First-principles data

Task: estimate the r2SCAN result for cubic ScNi (Pm-3m).
Answer: orientationally averaged coefficient of linear thermal expansion α_L at 300 K from fully quasiharmonic r²SCAN calculations 12.7 10⁻⁶/K, proportion of the positive part of the thermal expansion coefficient α at 300 K cancelled by phonons with Grüneisen parameter γ < 0, from the r2SCAN functional 0.00 % and estimated high-temperature product of volumetric thermal expansion coefficient and isothermal bulk modulus (r2SCAN) 4.25 MPa/K

Q: What does r2SCAN give for rhombohedral RhBO3 (R-3c)?
A: The orientationally averaged coefficient of linear thermal expansion α_L at 300 K from fully quasiharmonic r²SCAN calculations is 4.5 10⁻⁶/K, the proportion of the positive part of the thermal expansion coefficient α at 300 K cancelled by phonons with Grüneisen parameter γ < 0, from the r2SCAN functional is 0.00 %, the min. directional CLTE (r2SCAN, 300 K) is 1.0 10⁻⁶/K and the r2SCAN linear thermal expansion coefficient (LTEC) along the direction of maximum expansion at 300 K is 11.2 10⁻⁶/K.

Q: What does r2SCAN give for spinel MgRh2O4 (Fd-3m)?
A: The orientationally averaged coefficient of linear thermal expansion α_L at 300 K from fully quasiharmonic r²SCAN calculations is 4.6 10⁻⁶/K, the proportion of the positive part of the thermal expansion coefficient α at 300 K cancelled by phonons with Grüneisen parameter γ < 0, from the r2SCAN functional is 7 % and the ratio of lattice thermal conductivity to coefficient of linear thermal expansion at 300 K (r2SCAN) is 12.33 MW/m.

Q: What does r2SCAN give for AlAsO4 (Cmmm)?
A: The orientationally averaged coefficient of linear thermal expansion α_L at 300 K from fully quasiharmonic r²SCAN calculations is 6.2 10⁻⁶/K, the proportion of the positive part of the thermal expansion coefficient α at 300 K cancelled by phonons with Grüneisen parameter γ < 0, from the r2SCAN functional is 0.00 % and the ratio of lattice thermal conductivity to coefficient of linear thermal expansion at 300 K (r2SCAN) is 8.20 MW/m.

Q: What does r2SCAN give for orthorhombic CaB2C14 (Cmm2)?
A: The orientationally averaged coefficient of linear thermal expansion α_L at 300 K from fully quasiharmonic r²SCAN calculations is 0.0 10⁻⁶/K and the proportion of the positive part of the thermal expansion coefficient α at 300 K cancelled by phonons with Grüneisen parameter γ < 0, from the r2SCAN functional is 100 %.

Q: What does r2SCAN give for hafnon (HfSiO4)?
A: The orientationally averaged coefficient of linear thermal expansion α_L at 300 K from fully quasiharmonic r²SCAN calculations is 2.8 10⁻⁶/K, the proportion of the positive part of the thermal expansion coefficient α at 300 K cancelled by phonons with Grüneisen parameter γ < 0, from the r2SCAN functional is 15 % and the ratio of lattice thermal conductivity to coefficient of linear thermal expansion at 300 K (r2SCAN) is 7.24 MW/m.
Measurements on HfSiO4 (I41/amd) find a linear thermal expansion coefficient of 2.77 10⁻⁶/K (polycrystal, 298 K, high-temperature XRD).